Computed values

[r²SCAN] Nowotny phase Nb5Si3N: energy width ΔE of the hyperbolic window = 0.00 eV, absorptive part ε2 of the interband dielectric function averaged from 800 to 2500 nm = 51
[r²SCAN] CaNiGa3 (space group Cmcm, orthorhombic): volume-normalised absorption cross-section of a small spherical particle in water over 400–700 nm = 16 μm²/μm³, volume-normalised absorption cross-section of a small spherical particle in water over 700–1350 nm = 4.9 μm²/μm³
[r²SCAN] Mg3AgZn8 (space group R3m): Ag 4d orbital occupancy per atom = 9.9, band center ε_4d − EF of occupied Ag states = -5.26 eV, Zn 3d orbital occupancy per atom = 10, band center ε_3d − EF of occupied Zn states = -8.07 eV
[r²SCAN+rVV10] C11H9AgCl4N2O2 (space group P21, monoclinic): mean Bader basin volume V_Bader of Ag = 22.1 Å³, mean Bader basin volume V_Bader of C = 8.4 Å³, mean Bader basin volume V_Bader of O = 16.4 Å³, mean Bader basin volume V_Bader of N = 10.6 Å³, mean Bader basin volume V_Bader of H = 6.2 Å³, mean Bader basin volume V_Bader of Cl = 27.6 Å³
[r²SCAN] LaNi2In5 (space group Immm, orthorhombic): position of the reflectivity dip = 520 nm, reflectivity at the bottom of the spectral dip = 52 %
[r²SCAN] CuZnF5 (space group C2/c, monoclinic): magnetization M = 0.0 Bohr magnetons per atom
[r²SCAN] Pd2Au3Al2 (space group C2/m, monoclinic): interband contribution to ε2 at 3 eV = 8.6, interband contribution to ε2 at 5 eV = 5.7
[r²SCAN+U] FrMnGaF6 (space group Imma, orthorhombic): modulus of the Mn atomic spin moment with SO coupling = 4.22 Bohr magnetons
[r²SCAN] LiRu2Ga3 (space group Cmmm, orthorhombic): modulus of the ruthenium nuclear quadrupole coupling e²Qq/h = 19.1 MHz, highest Ru NQR frequency = 5.71 MHz
[r²SCAN] LaTiNbO6 (space group P-31c): modulus of the titanium nuclear quadrupole coupling e²Qq/h = 0.992 MHz, highest Ti NQR frequency = 0.213 MHz, principal EFG component Vzz at the Nb site = 1.88 ×10²¹ V/m², EFG asymmetry parameter η at the Nb site = 0.00, modulus of the niobium nuclear quadrupole coupling e²Qq/h = 14.6 MHz, highest Nb NQR frequency = 2.43 MHz
[r²SCAN] Ag2S (space group P212121, orthorhombic): volume-normalised absorption cross-section of a small spherical particle in water over 400–700 nm = 7.0 μm²/μm³, volume-normalised absorption cross-section of a small spherical particle in water over 700–1350 nm = 2.0 μm²/μm³
[r²SCAN] Ba2MgPd4In3 (space group P-4m2, tetragonal): reflectivity at 450 nm = 40 %, reflectivity at 550 nm = 66 %, reflectivity at 633 nm = 68 %, reflectivity at 650 nm = 68 %
[r²SCAN] Sr2MgNpS5 (space group Cmc21): magnetization M = 0.0 Bohr magnetons per atom
[r²SCAN shifted to the HSE06 gap] Rb2Pb2Si2O7 (space group P-3m1, trigonal): direct absorption edge (α = 1 μm⁻¹) = 4.48 eV, calculated absorption threshold measured from the band-gap energy = 0.10 eV, direct absorption edge (α = 10 μm⁻¹) = 4.60 eV, coefficient of direct absorption for 589 nm light = 0.00 per μm, ideal solar cell efficiency η (thickness L = 0.5 μm, direct absorption) = 0.0 %
[r²SCAN+rVV10 shifted to the HSE06 gap] Rb2LuScS4 (space group P-3m1): long-wavelength refractive index = 2.19, ε∞ = 4.82, refractive index at 589 nm = 2.29, optical anisotropy Δn in the long-wavelength limit = 0.095, refractive-index anisotropy at 589 nm = 0.121, Abbe number = 16
[r²SCAN+rVV10] Rb3CaCe2S6 (space group C2/m, monoclinic): band center ε_3p − EF of occupied S states = -2.30 eV
[r²SCAN] Mg3Cu2Ga4 (space group C2/m, monoclinic): energy width ΔE of the hyperbolic window = 0.00 eV, absorptive part ε2 of the interband dielectric function averaged from 800 to 2500 nm = 47
[r²SCAN] TiFe6Si6 (space group P6/mmm): G-modulus = 121 GPa, Young's modulus E = 294 GPa, Poisson's ratio = 0.21, volumetric mass density = 5.76 g/cm³, bulk modulus = 169 GPa, universal elastic anisotropy (AU) = 0.11
[r²SCAN] Sr2AgIn3Al4 (space group P-4m2, tetragonal): ε1 at 633 nm = 2.5, imaginary permittivity ε″ at 633 nm = 29
[r²SCAN] Y2ScCSb (space group P4/mmm, tetragonal): DOS(EF) (with SOC) = 0.65 per eV per atom
[r²SCAN] CaSnS2 (space group P21/c): me* along b = 0.10 m_0, electron effective mass along [100] = 0.87 m_0, electron effective mass perpendicular to the ab plane = 1.4 m_0
[r²SCAN] E-phase Mg3Cr2Al18: Cr 3d contribution to N(EF) in states per eV per Cr atom = 0.78, Al 3p contribution to N(EF) in states per eV per Al atom = 0.18
[r²SCAN+rVV10] Tl3Ce2NpSe6 (space group C2/m, monoclinic): m(Ce) = 1.03 Bohr magnetons, m(Np) = 3.69 Bohr magnetons
[HSE06] HgBePO4 (space group Pna21, orthorhombic): calculated energy gap including spin-orbit interaction = 0.00 eV
[r²SCAN+rVV10] NaLiSn2Br6 (space group R3): Sn 5s orbital occupancy per atom = 1.9, occupied Sn 5s band center relative to the valence band maximum = -5.02 eV, Sn 5p orbital occupancy per atom = 1.5, Br 4p orbital occupancy per atom = 5.5, occupied Br 4p band center relative to the valence band maximum = -2.28 eV
[r²SCAN+rVV10 shifted to the HSE06 gap] Rb2AgCaCl5 (space group Cmc21, orthorhombic): direct absorption edge (α = 1 μm⁻¹) = 4.75 eV, calculated absorption threshold measured from the band-gap energy = 0.13 eV, direct absorption edge (α = 10 μm⁻¹) = 6.68 eV, coefficient of direct absorption for 589 nm light = 0.00 per μm, ideal solar cell efficiency η (thickness L = 0.5 μm, direct absorption) = 0.0 %
[HSE06] CsSnBrCl2 (space group I4/mcm, tetragonal): calculated bandgap = 1.1 eV; vs lab value: CsSnBrCl2 (alloy, Pm-3m): band gap = 2.42 eV (diffuse reflectance)
[r²SCAN] Na2RuH6 (space group Cmcm, orthorhombic): mean atomic volume = 9 Å³/atom
[r²SCAN] Pd6Ge2P (space group P-62m, hexagonal): principal EFG component Vzz at the Ge site = 7.05 ×10²¹ V/m², EFG asymmetry parameter η at the Ge site = 0.00, modulus of the germanium nuclear quadrupole coupling e²Qq/h = 33.4 MHz, highest Ge NQR frequency = 5.57 MHz, principal EFG component Vzz at the P site = -1.21 ×10²¹ V/m², EFG asymmetry parameter η at the P site = 0.00
[r²SCAN] La2AgCuO2S2 (space group P-4m2, tetragonal): mean Bader basin volume V_Bader of Ag = 17.9 Å³, mean Bader basin volume V_Bader of La = 19.2 Å³, mean Bader basin volume V_Bader of Cu = 13.7 Å³, mean Bader basin volume V_Bader of O = 12.9 Å³, mean Bader basin volume V_Bader of S = 23.7 Å³
[r²SCAN with spin–orbit coupling] Sr3Zr2O7 (space group I4/mmm): bandgap (r2SCAN, SOC included) = 3.79 eV
[r²SCAN] Y2Rh3Ir2B4 (space group Fmmm): Y 4d orbital occupancy per atom = 1.9, band center ε_4d − EF of occupied Y states = -3.30 eV, Rh 4d orbital occupancy per atom = 8.1, band center ε_4d − EF of occupied Rh states = -4.13 eV, Ir 5d orbital occupancy per atom = 7.8, band center ε_5d − EF of occupied Ir states = -3.93 eV